pyrite-type zinc diselenide (space group Pa-3), (110) facet, 4.5-Å-thick slab; HSE06; E_vac − E_CBM 3.9 eV
ordered Cd0.25Mg0.25Zn0.5O (space group Pm); PBEsol; mean bond length at the Zn site for 4-fold coordination 1.988 Å; mean bond length at the Mg site for 4-fold coordination 1.989 Å
HfTiN2 (space group P4/nmm); PBE; formation energy per atom -1.7 eV per atom
GaAlNAs (space group R3m), (11-20) surface, 5.4 Å film; r²SCAN; E_vac − E_CBM 4.6 eV
NiCo2Fe (space group P4/mmm); PBEsol (remark: without LO-TO splitting); highest-frequency Γ mode without LO–TO splitting 283 cm^-1
ordered Cd0.5Hg0.5Te (space group P3m1); PBE (remark: doubtful: it includes the strain energy of another functional's geometry); formation energy per atom -0.3 eV per atom
CaGa2, (10-10) film, about 8 Å thick, with Al for the outermost Ga; r²SCAN; work function Φ 4.5 eV
ordered MgSbSe2.5S0.5, sheet; PBE+D3 (remark: doubtful); IP 5.9 eV
rutile germanium dioxide (space group P42/mnm), F substitutional on O, biaxial ε_∥ = -1.6% on (001), 6.25% F; PBEsol; unit cell dimension a 4.359 Å; lattice parameter c 2.988 Å; average of the 3 shortest interatomic distances from the doping site 2.049 Å; atomic volume change ΔΩ/Ω_0 2.503 %
Mg4AsBrCl4 (space group Amm2); r²SCAN (remark: doubtful); hole eff. mass (directional harmonic avg.) 5.517 m₀
Pt3S2Se4 (space group C2/m), neutral Pt vacancy (next to 1 S and 5 Se), 27-atom supercell, elemental reference states; rev-vdW-DF2 (remark: doubtful: the cell, or its vacuum, may be too small for this result); defect formation enthalpy ΔH_f 2.2 eV
MnP-type nickel germanide, (001) facet, 11.7-Å-thick slab; PBEsol; mean density of states in a window of roughly ±0.2 eV centred on E_F 0.484 states/eV per atom
AlZr2HfC4 (space group Pmmm), Nb substitutional on Zr, doped with 12.5% niobium; LAK; mean density of states in a window of roughly ±0.4 eV centred on E_F 0.311 states/eV per atom
InGaP2 (space group P3m1), (11-20) surface, 4.0 Å film; PBE+D3; IP 5.7 eV
Fe3Pt, (111) film, about 11 Å thick, with Ru for the outermost Fe; PBE; work function Φ 5.2 eV
GeSiCSn (space group R3m); BLYP; mean density of states in a window of roughly ±0.2 eV centred on E_F 0.037 states/eV per atom
ordered LiGa0.5Al0.5Te2 (space group I-4), neutral Al vacancy, simulation box of 32 atoms; PBE+D3(BJ) (remark: doubtful); M_tot per cell 0.918 μ_B
wurtzite zinc sulfide (space group P63mc), (10-10) facet, 10.0-Å-thick slab; PBEsol; E_vac − E_CBM 3.9 eV; vs experiment: ZnS (cubic, F-43m): electron affinity = 3.9 eV (298 K)
tetragonal strontium titanate; SevenNet-l3i5+D3(BJ) (machine-learned potential); cell volume per atom 12 A^3/atom; vs experiment: volume = 11.84 Å³/atom (diffraction)
potassium bismuth sulfide (space group R-3m), Sb substitutional on S, 1/14 substitution; PBE; unit cell dimension a 4.180 Å; lattice parameter c 22.59 Å; average of the 6 shortest interatomic distances from the doping site 3.195 Å; atomic volume change ΔΩ/Ω_0 2.362 %
lead tetrafluoride (space group I4/mmm), sheet, thickness 1 layer; PBE+D3(BJ); E_vac − E_CBM 7.9 eV
sodium molybdate (space group I41/amd), N substitutional on O, 1/16 substitution; PBEsol; substitutional energy 5.3 eV
Hf3C2N (space group Immm), (001) facet, 9.7-Å-thick slab; PBE (remark: doubtful: it includes the strain energy of another functional's geometry); surface energy per unit area 4.1 J m-2
β-strontium disilicide (space group I41/amd); r²SCAN (remark: doubtful: it includes the strain energy of another functional's geometry); formation energy per atom -0.4 eV per atom; vs experiment: formation enthalpy = -120.9 kJ/mol (298 K, Knudsen effusion mass spectrometry and weight loss)
NbHf2TiO8 (space group Pmmm); revPBE (remark: doubtful: it includes the strain energy of another functional's geometry); formation energy per atom -2.9 eV per atom
rubidium graphite (space group P6/mmm), (10-10) facet, 12.8-Å-thick slab; PW91 (remark: doubtful: it includes the strain energy of another functional's geometry); surface energy per unit area 2.5 J m-2
HfSeTe (space group P3m1), sheet, 2 layers; PBE+D3(BJ); work function Φ 4.9 eV
Sn4GeC3 (space group P-43m); PBEsol; bulk modulus B_0 102 GPa
alpha-SnS (space group Pnma), (110) surface, 5.7 Å film; PBE; mean distance to the closest neighbouring atom 2.518 Å; separation of the film's two opposite outermost atomic planes 4.484 Å; smallest interatomic separation 2.403 Å
BiSnSbTe4 (space group R3m), neutral Te vacancy (next to 3 Sb), 28-atom supercell, elemental reference states; rev-vdW-DF2; defect formation enthalpy ΔH_f 1.7 eV
LaSbTe (space group P4/nmm), neutral Sb vacancy, simulation box of 24 atoms; PBE (remark: doubtful); mean density of states in a window of roughly ±0.4 eV centred on E_F 0.291 states/eV per atom
Sn3SSe5 (space group R3); PET-OMat-S+D3(BJ) (machine-learned potential); elastic stiffness coefficient c44 9.37 GPa; Poisson's ratio ν_H in the Hill approximation 0.286